| formula | space group | system | functional | remark | result | experiment |
|---|---|---|---|---|---|---|
| NiLu | I41/amd | - | r²SCAN | - | net moment 0.00 μB/atom | - |
| CaGe2O5 | P-1 | - | r²SCAN | - | bulk modulus 135 GPa | - |
| RuPb2O6 | P42/mnm | - | r²SCAN | - | mean surface energy of the equilibrium shape 0.55 J/m²; flatness of the equilibrium shape 1 | - |
| Sc10C5Sb4HF | P3m1 | - | r²SCAN | - | density 4.90 g/cm³; energy above competing phases 17 meV/atom; cohesive energy 5.44 eV/atom; states at Fermi level 0.25 per eV per atom | - |
| AlAgTe2 | I-42d | - | HSE | - | computed band gap 2.07 eV | band gap 2.3 eV |
| Fe3Co2Ge3 | P63/mcm | interstitial H | r²SCAN | - | change of the cell's net moment with one H atom added -0.57 μB; net moment lost on adding one H atom 0.57 μB | - |
| ordered BeTe0.25Se0.75 | Pmn21 | - | derived from a search for surface states (r2SCAN) | may differ on a face or cut of like energy | share of the crystal's semilocal gap that the face keeps 92 % | - |
| BaLa2ZnSe5 | I4/mcm | - | r2SCAN+rVV10 | - | volume 27.0 Å³/atom | - |
| β-CuRbC2 | - | - | r²SCAN | - | computed least direct gap 2.05 eV | - |
| SrNb3F9 | P-1 | - | r²SCAN | - | electronic permittivity by r2SCAN 3.04 | - |
| AlSr2LiSb2Se | P2/m | neutral vacant selenium site (Va_{Se}) | r²SCAN | - | change of the net moment by a vacancy 0.00 μB | - |
| Ti2Nb5Ga3Al20 | Cmmm | - | r²SCAN | - | shear modulus 93 GPa; Young's modulus 225 GPa | - |
| Pt8Rh3Ge(0001) surface | P-3m1 | - | r²SCAN | - | work function 5.55 eV | - |
| CoMn | Cmmm | - | r²SCAN | - | shear modulus 92 GPa; Young's modulus 226 GPa | - |
| K5Cs2SbTe2(001) surface | I4/mmm | - | HSE06, as a correction to r2SCAN+rVV10 | - | ionisation energy by HSE06 2.31 eV; electron affinity by HSE06 at the most stable face 0.61 eV | - |
| W6Mo3Se26S16 | P3 | - | HSE06+D3 | - | energy of formation -0.41 eV/atom | - |
| Na3Ti6O14 | Pm | - | r²SCAN | - | density 3.29 g/cm³; cohesive energy 6.04 eV/atom | - |
| HgMoTa2 | P4/nmm | - | GGA-PBEsol | - | energy of formation 0.15 eV/atom | - |
| AlMg2CuSe4 | I-42m | - | GGA-PBEsol | - | net moment 0.00 μB/atom | - |
| ordered K2Te0.5Se0.5 | P4/mmm | - | r2SCAN+rVV10, at 300 K with vibrations | - | volume at 300 K with vibrations by r2SCAN 41.67 Å³ per atom | - |
| Ti5N6 | C2/m | - | r²SCAN | - | energy of formation -1.76 eV/atom | - |
| YNbN2 | P63/mmc | - | r²SCAN | - | shear modulus 167 GPa; Young's modulus 409 GPa | - |
| Sr9In2As6Te3 | C2/m | neutral Te vacancy, Te-rich | r2SCAN+rVV10 | - | defect formation energy 4.33 eV | - |
| Mo4TiHf12Sc7N24 | C2 | hydrogen interstitial defect (H_{i}) | r²SCAN | - | binding energy of one added H atom -1.72 eV; volume that one added H atom takes up 3.6 Å³; change of the cell's net moment with one H atom added 0.00 μB | - |